Computed values

At the vdW-DF-cx level, tetragonal Li2CuPS4 in I-42m, #121 shows a volume of 19 Å3/atom.

At the DFT-PBEsol level, monoclinic AgSeO3 in P21/m, #11 shows a volume of 12 Å3/atom.

According to DFT-PBEsol, tetragonal Ir3Au5 in P4/mmm, #123 has a volume of 16 Å3/atom.

At the AM05 level, trigonal HgAsSb in P3m1, #156 shows a volume of 25 Å3/atom.

According to MACE-MPA-0 (machine-learned potential), hexagonal InNi5 in P-62m, #189 has a volume of 12 Å3/atom.

According to DFT-PBEsol, tetragonal Hf4Pd2AgAu5 in I4mm, #107 (I4mm-ordered, unlike-pair fraction 10%) has a volume of 17 Å3/atom.

According to PET-OMat-S (machine-learned potential), Co2Ni2SnGe in Pmc21 has a volume of 13 Å3/atom.

At the vdW-DF2 level, CoAsO4 in P2/m shows a volume of 12 Å3/atom.

According to HSE06+D3(BJ), orthorhombic CH3SiNO in Pnma, #62 (6 GPa) has a volume of 9 Å3/atom.

At the revTPSS level, orthorhombic MgGa2Te4 in Ama2, #40 shows a volume of 32 Å3/atom.

According to vdW-DF-C09, tetragonal LaZnAl2Ge in I4mm, #107 has a volume of 20 Å3/atom.

At the SCAN+rVV10 level, tetragonal Ag4Mg5Al in P4/mmm, #123 (remark: doubtful: it relaxed to a cell whose proportions differ from the given one's by over 8%) shows a volume of 18 Å3/atom.

As measured, MgTi2O5 (Cmcm) has a volume of 11.37 Å³/atom (diffraction). At the DFT-PBEsol level, pseudobrookite MgTi2O5 shows a volume of 11 Å3/atom.

At the SOGGA level, rhombohedral Ba2CoAl in R3m, #160 shows a volume of 33 Å3/atom.

Experimentally, C2H4N2O2 (P21/c) at ambient pressure has a volume of 8.97 Å³/atom (100 K, diffraction). At the HSE06+D3 level, monoclinic C2H4N2O2 in P21/c, #14 (6 GPa) shows a volume of 7 Å3/atom.

At the DFT-r2SCAN level, trigonal Ga2Al4AsBi5 in P3m1, #156 (ε_biax = -2% in the (11-20) plane) shows a volume of 30 Å3/atom.

At the DFT-r2SCAN level, tetragonal Ca3Cu2O4Cl2 in I4/mmm, #139 (ε_biax = +1% in the (100) plane) shows a volume of 15 Å3/atom.

According to DFT-PBEsol, tetragonal AuAlS2 in P42/m, #84 (remark: doubtful: it relaxed to a cell whose proportions differ from the given one's by over 8%) has a volume of 25 Å3/atom.

According to DFT-r2SCAN, orthorhombic YRuO3 in Pnma, #62 has a volume of 11 Å3/atom.

At the SevenNet-0 (machine-learned potential) level, orthorhombic ZrFe2B4 in Immm, #71 shows a volume of 9 Å3/atom.

According to DFT-PBEsol, InYAl2N4 in P3m1 has a volume of 13 Å3/atom.

At the r²SCAN+D3(BJ) level, monoclinic V3SSe5 in Cm, #8 shows a volume of 20 Å3/atom.

At the DFT-HSE06 level, monoclinic CoNi4Cu2 in C2/m, #12 (remark: doubtful: the cell isn't fully relaxed) shows a volume of 12 Å3/atom.

Experimentally, C16H12N2O8PtS4 (P-1) at ambient pressure has a volume of 11.49 Å³/atom (173 K, diffraction). According to r²SCAN+D3(BJ), triclinic C16H12N2O8PtS4 in P-1, #2 (6 GPa) has a volume of 9 Å3/atom.

At the TM level, cubic MnPd2Zn in Fm-3m, #225 shows a volume of 14 Å3/atom.

At the rVV10 level, rhombohedral In3Se4 in R-3m, #166 (under uniaxial strain of -3.6% in the [1-100] direction) shows a volume of 26 Å3/atom.

At the rev-vdW-DF2 level, Hf2TaSe6 in R-3 shows a volume of 24 Å3/atom.

At the DFT-r2SCAN level, V6CrRu in Cmmm (at 20 GPa) shows a volume of 12 Å3/atom.

At the DFT-PBEsol level, rhombohedral BaIrGa2 in R-3m, #166 shows a volume of 23 Å3/atom.

According to MACE-MPA-0 (machine-learned potential), pyrochlore Y2V2O7 (6 GPa) has a volume of 11 Å3/atom.

According to rev-vdW-DF2, rhombohedral GeSi6C3 in R3m, #160 (3 GPa) has a volume of 14 Å3/atom.

According to DFT-r2SCAN, Cu2HfSSe2 in C2/m has a volume of 20 Å3/atom.